Calculated properties

When SnS2 [Fd-3m] (+2% uniaxial strain along [110]) is calculated with AM05 (remark: doubtful), the average high-frequency dielectric constant is 6.866 and the polarization-averaged long-wavelength refractive index is 2.620. As measured, unstrained SnS2 (P-3m1) has an electronic permittivity of 5.7 (along c) and a refractive index of 2.85 (in the basal plane).
When cubic perovskite SrFeO3 [Pm-3m] is calculated with PBEsol (remark: doubtful: the k-mesh, or the interpolation on it, may be too coarse), the largest atomic spin magnetic moment is 2.780 μB. Experiment gives SrFeO3 (Pm-3m) an ordered moment of 2.7 μB (cubic perovskite, for Fe, 77 K, stoichiometric, helical order).
We ran MS2 on Ta8N5 [P4/mmm] and found that its calculated band gap is 0.00 eV.
We ran revPBE+D3(BJ) on Rb2PbSnBr6 [P4/mmm] and found that its calculated minimum direct band gap is 0.923 eV.
When B2 cobalt monoaluminide [Pm$\bar{3}$m] is calculated with r2SCAN, the atomic volume is 11.2 Å3/atom.
We ran PBEsol on InGaN$_{2}$ [Pmc2$_{1}$] and found that its a-axis lattice constant is 3.339 Å, its cell length b is 5.844 Å, its unit-cell parameter c is 5.450 Å, its mass density is 6.638 g/cc, its mean nearest-neighbour (NN) spacing is 1.998 Å and its shortest center-to-vertex distance in the N coordination polyhedron is 1.940 Å.
When CoPdNi [P3m1] is calculated with EAM (force field) (remark: without LO-TO splitting), the top zone-centre optical mode is 263 cm^-1.
We ran PBE on CsRbSnI6 [F-43m] (remark: doubtful: the gap is so narrow that the bands may be crossed or inverted) and found that its calculated band gap is 0.12 eV.
We ran r2SCAN on K6MnO4 [P63mc] and found that its largest atomic spin magnetic moment is 4.360 μB.
When InAl3N4 [Pm] (+4.5% biaxial strain in the (001) plane, other dimensions held) is calculated with PBE, the harmonic average of the effective mass of holes over crystal directions is 0.633 m0, the strain energy is 55.21 meV atom⁻¹ and the average in-plane stress (σ$_{xx}$ + σ$_{yy}$)/2 (tensile > 0) is 15.26 GPa.
When Ca$_{3}$BaO [Pm$\bar{3}$m] is calculated with PBE+D3, the DOS near E$_{F}$ (about ±0.2 eV) is 0.647 states/eV per atom, the C$_{11}$ is 22.52 GPa, the C$_{12}$ is 25.31 GPa and the C$_{44}$ is 20.88 GPa.
When Ca$_{3}$In$_{2}$As$_{4}$ [Pnnm] (+1.5% biaxial strain in the (010) plane) is calculated with PBEsol, the atomic volume is 25.6 Å3/atom.
When carborundum (SiC) [P$\bar{6}$m2] is calculated with WC, the DOS near E$_{F}$ (about ±0.2 eV) is 0.293 states/eV per atom and the mean carrier speed at the Fermi energy is 10.71 10⁵ m/s.
When Pd$_{2}$CuBi [P$\bar{6}$m2] (on the lattice of Pd2CuSn) is calculated with PBEsol, the mean nearest-neighbour (NN) spacing is 2.590 Å and the average Bi-site bond length (6 nearest neighbors) is 2.657 Å.
We ran RPBE+D3 on a sheet of GeSSe (+1.6% biaxial strain in its plane) and found that its calculated band gap is 0.29 eV.
We ran PBE on Al$_{5}$InGa$_{2}$Sb$_{2}$As$_{6}$ [Pm] and found that its average electron effective mass is 0.07 m0.
When Co$_{3}$Fe [C2/m] is calculated with MACE-MPA-0 (machine-learned potential), the wavenumber of the lowest-lying optical phonon at the Brillouin zone centre (negative if imaginary) is 98.78 cm^-1.
We ran r²SCAN+rVV10 on Ge$_{2}$Bi$_{2}$Te$_{5}$ [R3m] and found that its calculated band gap is 0.31 eV.
When ScInN$_{2}$ [P3m1] (on the lattice of ScGaN2) is calculated with PBEsol, the static ε$_{r}$ is 11.0.
We ran PBEsol on dizirconium silicide (Zr$_{2}$Si) [I4/mcm] (+3% biaxial strain in the (001) plane) and found that its a-axis lattice constant is 6.756 Å, its unit-cell parameter c is 5.171 Å, its mass density is 5.924 g/cc, its mean nearest-neighbour (NN) spacing is 2.765 Å, its shortest center-to-vertex distance in the Zr coordination polyhedron is 2.855 Å and its longest Zr bond length in the first coordination shell is 3.600 Å. In the lab, unstrained Zr2Si (CuAl2 type (C16), I4/mcm) shows a = 6.612, c = 5.294 Å (X-ray diffraction). In the lab, unstrained Zr2Si (I4/mcm) shows a density of 5.99 g/cm³.
We ran PBE on Hg2SeTe [P3m1] and found that its formation energy per atom is -0.15 eV atom⁻¹.
We ran PBEsol on dineodymium trisulfide (Nd$_{2}$S$_{3}$) [P$\bar{3}$m1] and found that its atomic volume is 23.6 Å3/atom.
When rock-salt caesium bromide is calculated with GW (G0W0@PBE), the calculated band gap is 6.88 eV. In experiments on CsBr (Pm-3m), the band gap is 7.3 eV.
We ran PBEsol on iron palladium (FePd) [Pm$\bar{3}$m] (remark: not the ground state) and found that its DOS near E$_{F}$ (about ±0.2 eV) is 1.506 states/eV per atom, its mean carrier speed at the Fermi energy is 2.641 10⁵ m/s, its spin polarization near the Fermi level is -84.28 % and its largest atomic spin magnetic moment is 3.153 μB. In experiments on FePd (P4/mmm), the ordered moment is 3.01 μB (powder, for Fe, neutron diffraction at room temperature).
We ran PBE on Hf$_{3}$NbTi$_{2}$C$_{6}$ [C2/m] (+1% biaxial strain in the (001) plane) and found that its DOS near E$_{F}$ (about ±0.4 eV) is 0.207 states/eV per atom, its strain energy is 3.807 meV atom⁻¹ and its average in-plane stress (σ$_{xx}$ + σ$_{yy}$)/2 (tensile > 0) is 5.306 GPa.
When a sheet of Ta3CrSe8 is calculated with HSE06, the calculated band gap is 0.00 eV.
We ran PBE on InAlN2 [Cm] (-2.25% uniaxial strain along [010], other dimensions held) and found that its calculated band gap is 1.32 eV. As measured, Al0.5In0.5N (alloy, wurtzite, P63mc) has an optical gap of 2.56 eV (film, sputtered on sapphire, degenerate n-type 10^20-10^21 cm-3, Burstein-Moss shifted).
We ran WC on Pb$_{2}$AlNbO$_{6}$ [P4/mmm] (+1% uniaxial strain along [110]) and found that its calculated minimum direct band gap is 0.904 eV.
When MgCdZnTe$_{3}$ [P3m1] is calculated with MS2, the average electron effective mass is 0.12 m0.
When CaPd$_{2}$As$_{2}$ [I4/mmm] is calculated with rSCAN, the atomic volume is 18.9 Å3/atom.
We ran PBE on wurtzite indium monophosphide and found that its C$_{13}$ is 30.49 GPa, its C$_{33}$ is 119.3 GPa, its C$_{44}$ is 25.77 GPa, its ν (Hill average) is 0.278, its estimated Vickers hardness (empirical correlation) is 4.669 GPa and its polycrystalline longitudinal sound velocity is 4.686 km/s. When InP (F-43m) is measured, the longitudinal speed of sound is 5.13 km/s. When InP (cubic, F-43m) is measured, the Knoop hardness is 535 kgf/mm² (298 K). When InP (zincblende, F-43m) is measured, the Poisson's ratio is 0.369 (300 K, stress and strain within {111} plane; derived from measured elastic constants, ultrasonic wave velocity).
When Na$_{2}$SeO [P31m] is calculated with MACE-MPA-0 (machine-learned potential) (remark: without LO-TO splitting), the top zone-centre optical mode is 508 cm^-1.